When hexagonal MgTe (P63/mmc) is calculated with LDA, the theoretical band gap is 0.55 eV. As measured, MgTe (F-43m) has a band gap of 3.67 eV (2 K).